Simulation summary

PET-OMat-S (machine-learned potential) gives PtPdNi2Si4 (Pm) (-2.4% biaxial strain in the (010) plane) a V/N of 13.5 Å^3/atom.

DFT-PBE gives Ru3TaTi2Ge3 (Amm2, orthorhombic) a V/N of 15.3 Å^3/atom.

DFT-PBEsol gives L10 AuCu (P4/mmm) (+2% biaxial strain in the (001) plane) a V/N of 14.3 Å^3/atom. In experiments on unstrained AuCu (P4/mmm), the volume is 14.39 Å³/atom (diffraction).

MACE-MPA-0 (machine-learned potential) predicts that Pd2GeSi (Pmc21) (-1% uniaxial strain along [001]) has a V/N of 15.5 Å^3/atom.

DFT-PBE predicts that Si3Sn (P-4m2) (+1.6% biaxial strain in the (001) plane) has a V/N of 24.3 Å^3/atom.

rev-vdW-DF2 predicts that CrRuCl3Br3 (R3) has a V/N of 23.8 Å^3/atom.

vdW-DF-cx predicts that Al3N2Sb (P3m1, trigonal) has a V/N of 15.5 Å^3/atom.

SevenNet-l3i5 (machine-learned potential) predicts that C40 CrSi2 (P6222) has a V/N of 11.9 Å^3/atom. Measurements on CrSi2 (P6222) find a volume of 12.02 Å³/atom (diffraction).

rev-vdW-DF2 predicts that SnNbS2Se2 (P3m1, trigonal) has a V/N of 22.8 Å^3/atom.

DFT-PBE predicts that TiTaMo4 (P2/m) (-1.5% biaxial strain in the (001) plane) has a V/N of 16.0 Å^3/atom.

WC predicts that VTiPb2O6 (P4/mmm, tetragonal) has a V/N of 11.8 Å^3/atom.

PET-OMat-S (machine-learned potential) gives Mo2W2TaC5 (P3m1, trigonal) (at a pressure of 4.5 GPa) a V/N of 10.6 Å^3/atom.

DFT-PBE predicts that SiC (P3m1, trigonal) (at a pressure of 4.5 GPa) has a V/N of 10.3 Å^3/atom. Measurements on SiC (R3m) at ambient pressure find a volume of 10.35 Å³/atom (diffraction).

WC gives Nb (Im-3m) a V/N of 17.5 Å^3/atom. In the lab, it shows a volume of 18.07 Å³/atom (diffraction).

SevenNet-0 (machine-learned potential) predicts that CdB2HfO6 (R-3, rhombohedral) has a V/N of 11.2 Å^3/atom.

DFT-PBE predicts that Sn2GeSi5 (Cmm2) has a V/N of 24.4 Å^3/atom.

DFT (LDA) gives fcc Ir (Fm-3m) a V/N of 13.8 Å^3/atom. Measurements on Ir (Fm-3m) find a volume of 14.15 Å³/atom (diffraction).

PET-OMat-S (machine-learned potential) gives wurtzite CdO a V/N of 17.1 Å^3/atom. Experimentally, CdO (Fm-3m) has a volume of 12.94 Å³/atom (diffraction).

DFT-PBEsol gives ordered Mg0.25Cd0.5Zn0.25O (Cm, monoclinic) (-0.75% [100] uniaxial strain) a V/N of 13.9 Å^3/atom.

SevenNet-l3i5 (machine-learned potential) gives C54 TiSi2 (Fddd, orthorhombic) (at a pressure of 12 GPa) a V/N of 13.2 Å^3/atom. Measurements on TiSi2 (Fddd) at ambient pressure find a volume of 14.14 Å³/atom (diffraction).

DFT-PBE gives Zr3Si2 (P4/mbm) a V/N of 18.8 Å^3/atom.

MACE-MPA-0 (machine-learned potential) predicts that NdB6 (Pm-3m, cubic) (at a pressure of 2.5 GPa) has a V/N of 10.1 Å^3/atom. Experimentally, NdB6 (Pm-3m) at ambient pressure has a volume of 10.05 Å³/atom (diffraction).

DFT-PBEsol predicts that SnRh (P63/mmc, hexagonal) has a V/N of 19.8 Å^3/atom. As measured, SnRh (P213) has a volume of 16.90 Å³/atom (diffraction).

DFT-PBEsol gives ordered Mg0.5Zn0.5SiO3 (R3, rhombohedral) a V/N of 8.9 Å^3/atom.

DFT (LDA) predicts that Ga2SbAs (P-4m2) has a V/N of 24.9 Å^3/atom.

DFT-PBEsol gives PdMn5 (P-3m1, trigonal) a V/N of 11.1 Å^3/atom.

PET-MAD-S 1.6 (machine-learned potential) predicts that ordered CoGe0.625Si0.375 (R3, rhombohedral) has a V/N of 11.4 Å^3/atom.

MACE-MPA-0 (machine-learned potential) predicts that AlCuO2 (P4mm, tetragonal) has a V/N of 11.6 Å^3/atom. Measurements on AlCuO2 (R-3m) find a volume of 10.04 Å³/atom (diffraction).

rev-vdW-DF2 gives MoNb3S8 (Pmm2, orthorhombic) (+2% [001] uniaxial strain) a V/N of 19.2 Å^3/atom.

DFT-PBE predicts that fluorite-type CoSi2 (Fm-3m, cubic) has a V/N of 12.9 Å^3/atom. When it is measured, the volume is 12.87 Å³/atom (diffraction).

PET-OMat-S (machine-learned potential) predicts that PbSn2C3 (P3m1) has a V/N of 17.2 Å^3/atom.

DFT-PBEsol gives In3AuNi2 (Cccm, orthorhombic) a V/N of 18.6 Å^3/atom.